DFT results

In experiments on SrC2 (I4/mmm), the volume is 19.09 Å³/atom (diffraction).
Q: What does AM05 give for tetragonal SrC2 (I4/mmm)?
A: The volume is 18.8 Å³ per atom.

Q: What does r²SCAN give for orthorhombic Cu3 P1 S4 (Pmn21) (+1.6% biaxial strain in the (001) plane)?
A: The static dielectric constant is 10.2.

Q: What does WC give for tetragonal Ni1 Pt1 Sc1 Zn1 (I-4m2) (remark: doubtful: it includes the strain energy of another functional's geometry)?
A: The formation energy is -0.72 eV per atom.

Task: estimate the GGA-PBEsol result for trigonal Ru3 Sn1 Zr2 (P-3m1).
Answer: formation energy -0.62 eV per atom

Task: estimate the HSEsol result for InGa6As5Sb2 (Imm2) (+2% biaxial strain in the (001) plane, other dimensions held).
Answer: calculated band gap 0.35 eV

Q: What does HSE give for KAuTe (F-43m)?
A: The formation energy is -0.45 eV per atom.

Q: What does LAK give for tetragonal Co1 Cu1 Sn4 (P4/mmm)?
A: The volume is 21.8 Å³ per atom.

Q: What does PBEsol+SOC give for tetragonal Co3 V2 (I4/mmm) (remark: doubtful)?
A: The net magnetic moment is 0.38 μB per atom.

Q: What does HSE06+D3(BJ) give for SiTe2 (Ibam) (-1.5% biaxial strain in the (001) plane)?
A: The energy relative to the unstrained cell is 1.915 meV/atom and the mean in-plane stress, positive in tension is -0.702 GPa.

Task: estimate the MACE-MPA-0 (machine-learned potential) result for Tl2SiSe3 (P-1).
Answer: formation energy -0.50 eV per atom

Q: What does HSE give for monoclinic Ag2 Hg1 S1 Sn1 Te3 (Cm) (at 4 GPa)?
A: The volume is 28.7 Å³ per atom.

Task: estimate the r2SCAN+SOC result for TaGe2 (P4/nmm).
Answer: formation energy -0.13 eV per atom